Q: What does HISS give for PbGe$_{9}$ (space group I$\bar{4}$m2) (remark: doubtful)?
A: The calculated direct band gap is 0.289 eV.

Q: What does r2SCAN+D3(BJ)-ATM give for ordered Ca$_{0.25}$Sr$_{0.75}$S (space group P4/mmm) (biaxial ε$_{∥}$ = +3%, (100) plane) (remark: without LO-TO splitting)?
A: The top zone-centre optical mode is 263 cm-1.

Q: What does r2SCAN+D3(BJ) give for ZrTe$_{2}$ (space group R$\bar{3}$m) (biaxial ε$_{∥}$ = +1%, (0001) plane)?
A: The perpendicular strain ε$_{⊥}$ along the (0001) normal is -0.503 %.

Q: What does HSE06 give for Cu$_{3}$Ge (space group Pm$\bar{3}$m)?
A: The near-Fermi-level density of states (DOS, window half-width ≈ 0.4 eV) is 0.265 states/eV per atom.

Q: What does r2SCAN give for Cs$_{3}$NbSeTe$_{3}$ (space group R3m)?
A: The lowest optical-branch frequency at the BZ center (negative for an imaginary mode) is 28.40 cm-1, the relative permittivity ε$_{r}$ (electronic contribution, averaged over directions) is 4.146 and the directionally averaged long-wavelength refractive index is 2.036.

Task: estimate the PBEsol result for ScLa2 (space group I4/mmm) (remark: doubtful).
Answer: ⟨v$_{F}$⟩ 2.409 10⁵ m/s

Q: What does optB86b-vdW give for CdPb$_{3}$S$_{3}$Se (space group R3m)?
A: The volume per atom is 25.3 Å³/atom.

Q: What does r2SCAN give for VAu$_{4}$ (space group I4/mmm) (biaxial ε$_{∥}$ = +1.5%, (001) plane)?
A: The lowest optical-branch frequency at the BZ center (negative for an imaginary mode) is 45.76 cm-1.

Task: estimate the PBEsol result for SrCu$_{2}$Ge (space group R$\bar{3}$m).
Answer: volume per atom 19.8 Å³/atom

Task: estimate the r2SCAN+D3(BJ) result for TiPtSSe$_{3}$ (space group Pm) (remark: without LO-TO splitting).
Answer: top zone-centre optical mode 420 cm-1

Q: What does HISS give for Ca2Mg3Pd2 (space group C2/m) (+2% biaxial strain in the (001) plane)?
A: The volume per atom is 23.9 Å³/atom.

Task: estimate the SG4 result for ordered PtS$_{0.5}$Se$_{0.5}$ (space group P$\bar{4}$m2) (uniaxial strain ε = -1% along [110]).
Answer: calculated direct band gap 0.208 eV

Q: What does PET-MAD-S 1.6 (machine-learned potential) give for ordered Cd$_{0.8}$Zn$_{0.2}$Se$_{0.2}$Te$_{0.8}$ (space group I$\bar{4}$m2) (remark: without LO-TO splitting)?
A: The top zone-centre optical mode is 185 cm-1.

Measurements on unstrained Si (diamond, Fd-3m) find a smallest direct gap of 3.4 eV (approximate).
Task: estimate the HSE06 result for 2H-Si (biaxial ε$_{∥}$ = +0.75%, (0001) plane).
Answer: calculated direct band gap 1.580 eV

Q: What does RPA@r2SCAN give for Li$_{2}$AlO$_{2}$F (space group P$\bar{3}$m1)?
A: The formation enthalpy is -3.09 eV/atom.

Q: What does DD-PBE0 give for CaSbAsO$_{6}$ (space group P312)?
A: The calculated direct band gap is 6.532 eV.

Q: What does r2SCAN give for Al$_{3}$AsSb$_{2}$ (space group I$\bar{4}$m2) (uniaxial strain ε = +3% along [001])?
A: The E$_{strained}$ − E$_{unstrained}$ is 5.087 meV atom⁻¹ and the σ (uniaxial, tension positive) is 2.057 GPa.

Task: estimate the r2SCAN result for ZnIn$_{4}$P$_{4}$S (space group R3m).
Answer: lowest optical-branch frequency at the BZ center (negative for an imaginary mode) 38.92 cm-1

In experiments on unstrained GaSe (R3m), the band gap is 2.0 eV.
Q: What does r2SCAN+D3(BJ) give for gamma-GaSe (space group R3m) (+2.4% [1$\bar{1}$00] uniaxial strain, lateral dimensions fixed)?
A: The calculated direct band gap is 1.174 eV.

Q: What does PBEsol give for Mg2Ni4AsP3 (space group Amm2) (+1.8% shear strain between [100] and [001])?
A: The lowest optical-branch frequency at the BZ center (negative for an imaginary mode) is 72.01 cm-1.

Q: What does HSE06 give for Zr$_{5}$Sn (space group Cmmm)?
A: The volume per atom is 22.7 Å³/atom.

Q: What does HSE06 give for AgCuIn2Te4 (space group I-4) (at 2 GPa) (remark: without LO-TO splitting)?
A: The top zone-centre optical mode is 183 cm-1.

Q: What does rev-vdW-DF2 give for Fe2Ni3Ag (space group P4/mmm)?
A: The total magnetic moment per atom is 1.13 μB/atom.

Task: estimate the PBEsol result for Fr2CsHF2 (space group C2/m).
Answer: electron band mass 0.39 mₑ